Computed values

Calculations on B31 nickel monosilicide with DFT-PBE yield a cell parameter a of 5.144 angstrom, a unit cell dimension b of 3.390 angstrom, a c of 5.603 angstrom, a crystal density of 5.899 g/cm3, a mean nearest-neighbor separation of 2.287 angstrom and a shortest Ni–X distance (X any atom) of 2.287 angstrom. When NiSi (Pnma) is measured, a = 5.175, b = 3.332, c = 5.609 Å (diffraction, on the paper's own axes) and the density is 5.97 g/cm³ (orthorhombic, calculated from X-ray lattice constants).
With PBE+D3(BJ), we obtain for titanium tin sulfide (TiSnS₄) [P3m1, no. 156] (-1% biaxial strain parallel to (0001)) a strain along the (0001) plane normal of 0.565 %.
Calculations on indium gallium telluride (InGaTe₂) [P4/mmm, no. 123] with RPBE yield a DOS near E_F (about ±0.2 eV) of 0.493 states/eV per atom and a mean Fermi speed of 7.587 10⁵ m/s.
With MACE-MPA-0 (machine-learned potential), we obtain for barium strontium zirconium oxide (BaSrZr₂O₆) [P4/mmm, no. 123] (+1.6% uniaxial deformation along [100]) a volume per atom of 15.2 Å^3/atom.
With PET-OMAD-S (machine-learned potential), we obtain for chalcopyrite zinc germanium arsenide [I4̄2d, no. 122] a volume per atom of 22.4 Å^3/atom. When ZnGeAs2 (I-42d) is measured, the volume is 22.40 Å³/atom (diffraction).
Calculations on intermetallic V₃Mn₃Sn₂ [Pm, no. 6] with DFT-PBEsol yield a DOS near E_F (about ±0.2 eV) of 0.800 states/eV per atom, a spin polarization near E_F of 6.73 % and a maximum local spin moment of 1.643 μ_B.
Calculations on Ge₂Bi₂Te₅ [Cm, no. 8] with DFT-r2SCAN yield a volume per atom of 33.4 Å^3/atom.
Calculations on gallium aluminum arsenide (Ga₂AlAs₃) [Imm2, no. 44] with PET-OMat-S (machine-learned potential) (remark: without LO-TO splitting) yield a highest-frequency Γ mode without LO–TO splitting of 346 cm^-1.
With GFN1-xTB (tight binding), we obtain for zirconium titanium selenide (ZrTiSe₄) [I4̄m2, no. 119] (+4.5% biaxial strain parallel to (001)) a DOS near E_F (about ±0.2 eV) of 0.602 states/eV per atom, a ΔE vs. the undeformed cell of 47.63 meV atom⁻¹ and a mean in-plane normal stress in the tension-positive convention of 6.418 GPa.
With MACE-MPA-0 (machine-learned potential), we obtain for SbTaC₂ [P3m1, no. 156] (remark: doubtful: it includes the strain energy of another functional's geometry) an E_form of 0.59 eV per atom.
Calculations on PbSi₃C₂Ge₂ [P3m1, no. 156] with PET-OMAD-S (machine-learned potential) (remark: doubtful: it includes the strain energy of another functional's geometry) yield an E_form of 0.23 eV per atom.
With DFT-PBEsol, we obtain for Al₃B₃N₅As [Amm2, no. 38] a calculated E_g (direct) of 0.729 eV.
With DFT-PBEsol, we obtain for Sr2RuO2S2 [Imm2] a calculated band-gap energy of 0.00 eV.
Calculations on Hf₂Si₃C₄Ge [R3m, no. 160] with DFT (LDA) yield an E_form of -0.07 eV per atom.
Calculations on TaNb3C2N2 [Cm] (+2% uniaxial strain along [010]) with DFT (LDA) yield a maximum distance from C to its first-shell neighbors of 2.158 angstrom and an avg. transverse strain ε_T of -0.826 %.
Calculations on CuZnO2 [P-4m2] (+2% biaxial strain in the (001) plane) with DFT-PBE yield a volume per atom of 12.0 Å^3/atom.
Calculations on face-centered cubic aluminum with DFT-PBEsol yield a volume per atom of 16.1 Å^3/atom. When it is measured, the volume is 16.60 Å³/atom (diffraction).
With DFT-PBE, we obtain for lanthanum ruthenium boride (La₃Ru₈B₆) [Fmmm, no. 69] a DOS near E_F (about ±0.4 eV) of 0.704 states/eV per atom.
Calculations on Ti2NbN3 [P-3m1] with rSCAN yield a DOS near E_F (about ±0.2 eV) of 0.448 states/eV per atom.
Calculations on Hf₆C₅N [C2/m, no. 12] with DFT-r2SCAN yield a volume per atom of 12.4 Å^3/atom.
Calculations on cadmium gallate spinel with DFT-r2SCAN yield a calculated E_g (direct) of 2.455 eV. In the lab, CdGa2O4 (Fd-3m) shows a band gap of 3.5 eV (powder, diffuse reflectance).
Calculations on cubic Rb₃Bi (+1.6% axial strain along [110] at fixed cross-section) with RPBE yield a DOS near E_F (about ±0.2 eV) of 0.051 states/eV per atom, a ΔE vs. the undeformed cell of 0.860 meV atom⁻¹ and a σ_uniaxial (tensile > 0) of 0.263 GPa.
With DFT-PBE, we obtain for Zr2N2O [Cc] a crystal density of 5.755 g/cm3, a mean nearest-neighbor separation of 2.068 angstrom, a cell parameter a of 9.480 angstrom, a unit cell dimension b of 5.597 angstrom, a c of 5.897 angstrom and a lattice parameter β (conventional cell) of 123.4 °.
Calculations on intermetallic CaZrPd₂Pb [Cmmm, no. 65] with DFT-PBE (remark: doubtful: it includes the strain energy of another functional's geometry) yield an E_form of -0.58 eV per atom.
Calculations on lithium aluminum tin oxide (LiAlSn₂O₆) [R3, no. 146] (+1.2% biaxial strain parallel to (0001)) with DFT-PBEsol yield a ΔE vs. the undeformed cell of 2.981 meV atom⁻¹ and a mean in-plane normal stress in the tension-positive convention of 4.065 GPa.
With SevenNet-l3i5 (machine-learned potential), we obtain for barium tin manganese oxide (Ba₂SnMnO₆) [P4/mmm, no. 123] (remark: not the ground state) a volume per atom of 13.8 Å^3/atom.
With DFT-PBEsol, we obtain for Mn2FeNi [P4/mmm] a DOS near E_F (about ±0.2 eV) of 0.985 states/eV per atom, a mean Fermi speed of 2.354 10⁵ m/s, a spin polarization near E_F of 28.63 % and a maximum local spin moment of 2.800 μ_B.
With DFT (LDA), we obtain for InAlNSb [P3m1, no. 156] a volume per atom of 20.8 Å^3/atom.
Calculations on indium gallium scandium antimonide (In₂GaScSb₄) [P3m1, no. 156] with MACE-MPA-0+D3(BJ) (machine-learned potential) (remark: without LO-TO splitting) yield a highest-frequency Γ mode without LO–TO splitting of 215 cm^-1.
With DFT (LDA), we obtain for a two-dimensional crystal of molybdenum rhenium sulfide (MoReS₄) a DOS near E_F (about ±0.2 eV) of 0.508 states/eV per atom.
Calculations on AuBiTeSe [R3m, no. 160] with DFT-PBE yield a calculated band-gap energy of 0.00 eV.
Calculations on PbHfO3 [Amm2] with DFT-r2SCAN yield a calculated E_g (direct) of 3.283 eV. Measurements on PbHfO3 (perovskite, Pbam) find a band gap of 3.4 eV (optical measurement).